{"compound": "Rh₂IrTe₃S₆", "space_group": "C2/m, monoclinic", "method": "HISS", "calculated energy gap [eV]": 0.0}
{"compound": "Ga2AlP3", "space_group": "C2221", "method": "DD-RSH-CAM", "calculated energy gap [eV]": 2.3}
{"compound": "Sr4SnSe5", "space_group": "R-3m", "method": "LDA", "calculated energy gap [eV]": 1.6}
{"compound": "WNb₄", "space_group": "I4/m, tetragonal", "system": "(001) plane strained biaxially by -0.75%", "method": "rev-vdW-DF2", "calculated energy gap [eV]": 0.0}
{"compound": "PdZrSi₂", "space_group": "R3̄m, rhombohedral", "method": "r2SCAN", "calculated energy gap [eV]": 0.0}
{"compound": "HgPb₂SSe₂", "space_group": "P3m1, trigonal", "method": "HSE06", "calculated energy gap [eV]": 1.2}
{"compound": "Ag₂MgSiSe₂S₂", "space_group": "Pc, monoclinic", "method": "HSE06", "calculated energy gap [eV]": 2.4}
{"compound": "PdCaGeSi₂", "space_group": "I4mm, tetragonal", "method": "LDA", "calculated energy gap [eV]": 0.0}
{"compound": "AlGa₃N₃As", "space_group": "Pm, monoclinic", "system": "(001) plane strained biaxially by -1.2%", "method": "PBEsol", "calculated energy gap [eV]": 0.0}
{"compound": "KBa2AsO5", "space_group": "Immm", "method": "GW (G₀W₀@HSE06)", "calculated energy gap [eV]": 4.5}
{"compound": "CdHg3Te4", "space_group": "I-42m", "method": "r2SCANh", "calculated energy gap [eV]": 0.3}
{"compound": "Mg₂CaAs₂", "space_group": "P3̄m1, trigonal", "method": "DD-PBE0", "calculated energy gap [eV]": 1.8}
{"compound": "Li2SnO3", "space_group": "Cmmm", "method": "SCAN0", "calculated energy gap [eV]": 5.2}
{"compound": "Si₃C", "space_group": "Pmn2₁, orthorhombic", "system": "(100) plane strained biaxially by -0.5%", "method": "HSE06", "calculated energy gap [eV]": 0.0}
{"compound": "Al₂NiPtIr₂", "space_group": "P4mm, tetragonal", "method": "AM05", "calculated energy gap [eV]": 0.0}
{"compound": "YAcNa₂S₄", "space_group": "P2/m, monoclinic", "system": "pressurized to 1.5 GPa", "method": "M06-SX", "calculated energy gap [eV]": 3.6}
{"compound": "Ga₂CdSe₄", "space_group": "P4̄2m, tetragonal", "method": "HISS", "calculated energy gap [eV]": 2.4, "experiment": "Ga2CdSe4 (I-4): band gap = 2.43 eV"}
{"compound": "Bi₂SrBaS₅", "space_group": "Cm, monoclinic", "system": "+2.4% shear, axes [100] and [010]", "method": "PBEsol", "calculated energy gap [eV]": 1.4}
{"compound": "BiCu₂CsCl₆", "space_group": "R3̄, rhombohedral", "method": "DD-RSH-CAM", "calculated energy gap [eV]": 5.5}
{"compound": "Pt₂CdZnMg₂O₈", "space_group": "Imm2, orthorhombic", "system": "ε_[010] = +0.5%, uniaxial", "method": "HSE06", "calculated energy gap [eV]": 2.7}
{"compound": "CaIrSn3", "space_group": "I4mm", "method": "SG4", "calculated energy gap [eV]": 0.0}
{"compound": "rock-salt LiBr", "space_group": "Fm-3m", "method": "r2SCAN", "calculated energy gap [eV]": 5.8, "experiment": "band gap = 7.9 eV"}
{"compound": "FeCuN", "space_group": "P4/nmm", "system": "at 8 GPa", "method": "HSE06", "calculated energy gap [eV]": 0.0}
{"compound": "Sc₃Si₂", "space_group": "P4/mbm, tetragonal", "method": "BEEF-vdW", "calculated energy gap [eV]": 0.0}